Simulation summary

When hafnia (Pca2₁) (ε = +2.4% along [100], all other strain components zero) is calculated with HSE06@PBE, the calculated band gap is 6.28 eV. Experiment gives unstrained HfO2 (monoclinic, P21/c) a band gap of 5.7 eV.
When Sn₂GeSi₇ (Cm) (biaxially strained by +1% in the (010) plane) is calculated with PBE, the calculated band gap is 0.24 eV.
When RuTiSr₂O₆ (P4/mmm) (biaxially strained by +1.5% in the (001) plane) is calculated with PBE, the calculated band gap is 0.00 eV.
When SnGe3 (C2/m) is calculated with revPBE, the calculated band gap is 0.00 eV.
When InGa3As4 (P-4m2) (on the lattice of InGa3P4) is calculated with SCAN, the calculated band gap is 1.11 eV. Experimentally, In0.25Ga0.75As (alloy, F-43m) has a band gap of 1.18 eV (film, strained on GaAs, optical measurement).
When PZT 50/50 (I4mm) is calculated with PBEsol0, the calculated band gap is 3.99 eV.
We ran PBEsol on Sn3GeO4 (C2/m) (remark: doubtful: the gap is so narrow that the bands may be crossed or inverted) and found that its calculated band gap is 0.08 eV.
We ran rev-vdW-DF2 on Sc₂O₂Se (I4/mmm) (external pressure of 5 GPa) and found that its calculated band gap is 1.23 eV.
We ran PBEsol on PbHgMo₄ (C2/m) (external pressure of 12 GPa) and found that its calculated band gap is 0.00 eV.
We ran LAK on layered perovskite Ta₂SrLi₂O₇ (I4/mmm) (in the unit cell of Li₂CaTa₂O₇) and found that its calculated band gap is 2.95 eV. Experimentally, unstrained Ta2SrLi2O7 (I4/mmm) has a band gap of 3.9 eV (powder, diffuse reflectance).
When NiCoGeSi (Pmc2₁) is calculated with MS2, the calculated band gap is 0.00 eV.
When CSiO₄ (Cmmm) is calculated with rSCAN, the calculated band gap is 2.15 eV.